DFT results

[r2SCAN meta-GGA] Sc2NbGaC2 [P63/mmc]: mean atomic volume = 15 Å³ per atom
[r2SCAN meta-GGA] LaN2Si [Cmce, no. 64]: mean atomic volume = 14 Å³ per atom
[rev-vdW-DF2] arsenopyrite-type FeSSb: mean atomic volume = 17 Å³ per atom [experiment: volume = 16.63 Å³/atom (diffraction)]
[r2SCAN meta-GGA] CaN10Ta4Ti2 [Amm2, no. 38]: mean atomic volume = 12 Å³ per atom
[r2SCAN+rVV10] As2Ge3Mg2Te [P-4m2, no. 115]: mean atomic volume = 26 Å³ per atom
[rev-vdW-DF2] AgBr [Cmcm]: mean atomic volume = 23 Å³ per atom [experiment: AgBr (Fm-3m): volume = 24.07 Å³/atom (diffraction)]
[r2SCAN+rVV10] GdSnI8O23Cl [P1]: mean atomic volume = 16 Å³ per atom
[r2SCAN+U+rVV10] nickel dinitrate [P3_221, no. 154]: mean atomic volume = 17 Å³ per atom [experiment: Ni(NO3)2 (Pa-3): volume = 10.85 Å³/atom (diffraction)]
[r2SCAN meta-GGA] SbSn4Te2 [R-3m, no. 166]: mean atomic volume = 34 Å³ per atom
[r2SCAN meta-GGA] LiBiMg7Sn3O16 [P2]: mean atomic volume = 12 Å³ per atom
[r2SCAN meta-GGA] O14Re2Ti5 [P2_1/c, no. 14]: mean atomic volume = 11 Å³ per atom
[r2SCAN meta-GGA] Bi5Ir3Mo12O48 [R3, no. 146]: mean atomic volume = 20 Å³ per atom
[r2SCAN meta-GGA] Al2CsGe2Ir4 [P4/mmm, no. 123]: mean atomic volume = 20 Å³ per atom
[r2SCAN+rVV10] Re4S5Te3 [R3m, no. 160]: mean atomic volume = 20 Å³ per atom
[r2SCAN meta-GGA] GaVO4 [P42/mmc]: mean atomic volume = 11 Å³ per atom
[r2SCAN meta-GGA] Ba5Hf12N18 [P-31m]: mean atomic volume = 14 Å³ per atom